DFT results

crystal  space group  observed  functional  result
Cr2 La1 Si2  I4/mmm  -  DFT-PBE  calculated density 5.53 g/cm3; ΔE vs. competing phases 101 meV/atom; cohesive energy 4.73 eV atom⁻¹; N(E_F) 0.42 per eV per atom
Cl1 Ga1 O1  Pca21  -  a fit to the RPA's screening (on r2SCAN's bands)  range-separation parameter μ 1.29 Å⁻¹
KBiGeS4  P21/c  -  r2SCAN+rVV10  energy release (−ΔE) on reactive uptake of O2 4.45 eV per molecule; first-step gravimetric O2 capacity 14.3 %
rutile NiF2  -  ordered moment 2 μB (rutile, for Ni)  DFT-r2SCAN  max. atomic moment 1.71 μB; net magnetization 0.00 T; energy of the lowest non-ferromagnetic order relative to the ferromagnetic state -31.3 meV per magnetic atom
Li2SrO2  P-3m1  -  DFT-r2SCAN  E_f -2.3 eV atom⁻¹
Cu3 Na1 S4 Ti1  P-43m  -  DD-r2SCANH with spin-orbit coupling  theoretical band gap 3.0 eV
As1 H2 K1 O4  Cc  -  r2SCAN+rVV10  atomic volume 13 Å3/atom
B1 Mg3 N3  P63/m  B1 Mg3 N3 (hexagonal, Mg3BN3(I), low-pressure phase, P63/mmc): density 2.4 g/cm³ (calculated from lattice parameters)  DFT-r2SCAN  calculated density 2.96 g/cm3; cohesive energy 4.68 eV atom⁻¹
As1 Hg3 I1 Te4  P63mc  -  HSE06+D3  E_f -0.2 eV atom⁻¹
pyrite-type MnSe2  -  -  DFT-r2SCAN  theoretical lowest direct bandgap 1.02 eV
siderite (FeCO3)  R-3c  density 3.944 g/cm³  DFT-r2SCAN  calculated density 3.98 g/cm3; ΔE vs. competing phases 23 meV/atom; cohesive energy 5.60 eV atom⁻¹
GdTaOs2  Fm-3m  -  DFT-r2SCAN  E_f -0.1 eV atom⁻¹
Te6 U1 Y2  Immm  -  DFT-PBE  E_f -0.9 eV atom⁻¹
La1 Na1 Rb2 Sb2  P-4m2  -  DFT-HSE06  theoretical band gap 1.8 eV
brannerite-type MnV2O6  C2/m  band gap 1.31 eV (powder, diffuse reflectance)  r2SCAN+rVV10  theoretical band gap 0.8 eV
O8 Rb1 S2 Sc1  P-3  -  DFT-r2SCAN  theoretical lowest direct bandgap 5.31 eV